Crystal & Symmetry & Case & expt. & Functional & Remark & Result \\
\hline
tetragonal Pb$_3$ZrHf$_2$O$_9$ & P4mm & - & - & r2SCAN & doubtful: it includes the strain energy of another functional's geometry & E$_f$ -2.74 eV per atom \\
tetragonal NaAg$_2$SbS$_4$ & I$\bar{4}$2m & at 6 GPa & - & mBJ & - & theoretical min. direct gap 0.589 eV \\
bcc Na & - & - & - & PBE & - & DOS within ~0.2 eV of E$_F$ 0.463 states/eV per atom; Fermi-surface average of v$_F$ 10.63 10⁵ m/s \\
GeSb$_2$S$_2$Te$_2$ & - & freestanding sheet, +0.8% biaxial strain in its plane & - & HSE06@PBE & doubtful & electron affinity (EA) 5.32 eV \\
Nb4Se3 & R-3m & - & - & GFN1-xTB (tight binding) & - & bulk modulus B 48 GPa \\
Cd7SSe2Te4 & Cm & - & - & Stillinger-Weber (force field) & - & volume per atom 30.7 A^3/atom \\
orthorhombic MnFeNi$_2$P$_2$ & Pmn2$_1$ & +2% biaxial strain in the (001) plane & - & PBEsol & - & volume per atom 10.9 A^3/atom \\
monoclinic ordered Sc$_{0.25}$Al$_{0.75}$N & Cm & - & - & PBE & - & volume per atom 11.6 A^3/atom \\
Ge3ZrSn2O9 & P-3m1 & - & - & SevenNet-0 (machine-learned potential) & without LO-TO splitting & highest phonon wavenumber at q = 0 (without LO–TO splitting) 871 cm⁻¹ \\
tetragonal GaAl$_2$As$_3$ & I$\bar{4}$m2 & +2% uniaxial strain along [001], other dimensions held & - & HSE06@PBE & - & theoretical min. direct gap 1.913 eV \\
trigonal ordered Si$_{0.5}$Ge$_{0.5}$ & P3m1 & - & - & PBEsol & - & volume per atom 21.2 A^3/atom \\
WRe & Cmmm & -2% biaxial strain in the (100) plane & - & PBE & doubtful: differences from other cells or methods may come from unequal k-meshes, smearings or other settings & softest optical mode frequency at q = 0 (negative if unstable) 105.2 cm⁻¹ \\
baddeleyite-type TiO$_2$ & - & - & volume = 8.68 Å³/atom (diffraction) & PET-OMat-S (machine-learned potential) & - & volume per atom 10.0 A^3/atom \\
tetragonal SrLaInO$_4$ & I4mm & - & - & PBEsol & - & orientationally averaged effective hole mass (harmonic average) 0.707 m_e \\
rhombohedral RuCo & R$\bar{3}$m & - & - & PBE & - & DOS within ~0.2 eV of E$_F$ 1.352 states/eV per atom; Fermi-surface average of v$_F$ 4.123 10⁵ m/s; spin polarization near the Fermi level -12.67 %; maximum site-projected spin moment 0.997 μ_B \\
Ba2SnPbO6 & Fm-3m & -1% biaxial strain in the (001) plane & - & PET-MAD-S 1.6+D3(BJ) (machine-learned potential) & - & volume per atom 14.7 A^3/atom \\